Calculations on NiAs-type IrSn with PET-OMat-S (machine-learned potential) yield a formation energy of -0.23 eV/atom.

Calculations on a free-standing 2D crystal of monoclinic In4Te2SeS (space group Pm) (1 monolayer) with PBEsol+D3(BJ) (remark: doubtful: it includes the strain energy of another functional's geometry) yield a formation energy of -0.21 eV/atom.

Calculations on cubic Sn3PbS4 (space group Pm-3m) with DFT-r2SCAN yield a formation energy of -0.45 eV/atom.

Calculations on HfTiO4 (space group I41/a) with DFT-PBEsol yield a formation energy of -3.56 eV/atom. When HfTiO4 (orthorhombic alpha-PbO2 type, disordered, Pbcn) is measured, the formation enthalpy is -2034 kJ/mol (powder, 298 K, oxide-melt solution calorimetry with tabulated oxide enthalpies).

With DFT-r2SCAN, we obtain for orthorhombic Ca3SnH2 (space group Cmcm) (remark: doubtful: it includes the strain energy of another functional's geometry) a formation energy of -0.74 eV/atom.

With MACE-MPA-0 (machine-learned potential), we obtain for tetragonal HfNbGe2O8 (space group P422) a formation energy of -2.45 eV/atom.

With DFT-PBE, we obtain for trigonal In8As3PSb4 (space group P3m1) a formation energy of -0.14 eV/atom.

Calculations on a free-standing 2D crystal of monoclinic Bi2Sb2SeSTe4 (space group Cm) (1 monolayer) with PBE+D3(BJ) yield a formation energy of -0.14 eV/atom.

With LAK, we obtain for hexagonal MoVS2Te2 (space group P-6m2) (remark: doubtful: it includes the strain energy of another functional's geometry) a formation energy of -0.47 eV/atom.

With TPSS, we obtain for tetragonal InGaAl2Sb4 (space group I-42m) a formation energy of -0.11 eV/atom.

Calculations on orthorhombic Zr2TiN3 (space group Immm) with DFT-r2SCAN (remark: doubtful: it includes the strain energy of another functional's geometry) yield a formation energy of -1.93 eV/atom.

Calculations on MgTe (space group P63mc) with DFT-PBEsol yield a formation energy of -0.82 eV/atom. Experiment gives MgTe (wurtzite (B4), P63mc) a formation enthalpy of -208 kJ/mol (298 K).

With RPBE, we obtain for monoclinic Pb5S4Se (space group C2/m) (remark: doubtful: it includes the strain energy of another functional's geometry) a formation energy of -0.51 eV/atom.

With DFT-r2SCAN, we obtain for tetragonal Fe2Co3Ag3 (space group P4mm) (remark: doubtful: it includes the strain energy of another functional's geometry) a formation energy of 0.23 eV/atom.

With DFT-PBEsol, we obtain for monoclinic SrHfTa2O8 (space group Cm) a formation energy of -3.11 eV/atom.

Calculations on a free-standing 2D crystal of monoclinic VNbSe4 (space group P2/m) (1 monolayer) with vdW-DF-cx (remark: doubtful: it includes the strain energy of another functional's geometry) yield a formation energy of -0.70 eV/atom.

Calculations on rhombohedral Ta2VMoO6 (space group R3) with vdW-DF (remark: doubtful: it includes the strain energy of another functional's geometry) yield a formation energy of -2.30 eV/atom.

Calculations on SnGeSi6O16 (space group C2) with MACE-MPA-0 (machine-learned potential) yield a formation energy of -2.64 eV/atom.

With r2SCAN+D3(BJ), we obtain for α-Li3N (remark: doubtful: it includes the strain energy of another functional's geometry) a formation energy of -0.47 eV/atom. In experiments on Li3N (P6/mmm), the formation enthalpy is -164.6 kJ/mol, or -0.4265 eV/atom (298 K).

With DFT-PBE, we obtain for Y2AlSc4N7 (space group C2/m) a formation energy of -1.64 eV/atom.

With PET-OMAD-S (machine-learned potential), we obtain for monoclinic Cd2Sn2AsP3 (space group C2) a formation energy of -0.09 eV/atom.

Calculations on orthorhombic MgSnGe4O6 (space group Pmm2) with rev-vdW-DF2 (remark: doubtful: it includes the strain energy of another functional's geometry) yield a formation energy of -1.48 eV/atom.

Calculations on γ-TiAl (space group P4/mmm) with PET-MAD-S 1.6 (machine-learned potential) yield a formation energy of -0.46 eV/atom. In experiments on it, the formation enthalpy is -72.7 kJ/mol.

With PET-OMat-S (machine-learned potential), we obtain for orthorhombic TaW3 (space group Cmmm) a formation energy of -0.05 eV/atom.